K2PtC2(11-20) surface in P-3m1, 7.8 Å film
functional: r2SCAN
ionization potential (IP): 2.63 eV

baddeleyite-type TiO2(001) surface in P2_1/c, 7.4 Å film
functional: HSE06
ionization potential (IP): 8.71 eV
measured: TiO2 (P42/mnm): ionisation energy = 7.36 eV (single crystal, (001) face, photoelectron spectroscopy)

zinc-blende GaN(110) surface, 11.1 Å film
functional: PBE
ionization potential (IP): 5.79 eV
measured: GaN (P63mc): ionisation energy = 7.5 eV (p-type; sum of electron affinity and band gap)

MgZnSe2, (11-20) film, about 10 Å thick, with Te for the outermost Se
functional: HSE06@PBE
ionization potential (IP): 6.31 eV

HfTiO4(010) surface in P2_12_12, 7.6 Å film
functional: PBE+U
ionization potential (IP): 6.31 eV

Cd3S2Se(11-20) surface in P3m1, 6.4 Å film
functional: HSE06
ionization potential (IP): 6.42 eV

SnGeO4(010) surface in Cmmm, 10.0 Å film
functional: PBE
ionization potential (IP): 7.16 eV

B4 MgO(10-10) surface, 11.4 Å film
functional: PBEsol
ionization potential (IP): 5.47 eV
measured: MgO (Fm-3m): ionisation energy = 6.7 eV (MIES)